Simulation summary

Task: estimate the DFT-r2SCAN result for CaCu3Co4O12 (Immm).
Answer: volume per atom 9.4 Å3/atom

Task: estimate the r2SCAN+D3 result for Sb2(NH3)NH2Cl11 (P1).
Answer: volume per atom 21.3 Å3/atom

Task: estimate the DFT-r2SCAN result for Zr3V2Si3C (P63/mcm).
Answer: volume per atom 14.9 Å3/atom

In experiments on CoO(OH) (P63/mmc), the volume is 7.77 Å³/atom (diffraction).
Task: estimate the r2SCAN+U result for CoO(OH) (cobalt oxyhydroxide) (Pnma) (spin-unpolarized).
Answer: volume per atom 7.1 Å3/atom

Task: estimate the DFT-r2SCAN result for the thallium manganese sulfide Tl4MnS3 (P3m1).
Answer: volume per atom 29.6 Å3/atom

Q: What does r2SCAN+rVV10 give for the titanium niobium carbide TiNbC (P3m1)?
A: The volume per atom is 13.5 Å3/atom.

Task: estimate the DFT-r2SCAN result for intermetallic FeCo3Rh4 (Im-3m).
Answer: volume per atom 13.0 Å3/atom

Task: estimate the DFT-r2SCAN result for BaSrV2O6 (Fm-3m).
Answer: volume per atom 11.8 Å3/atom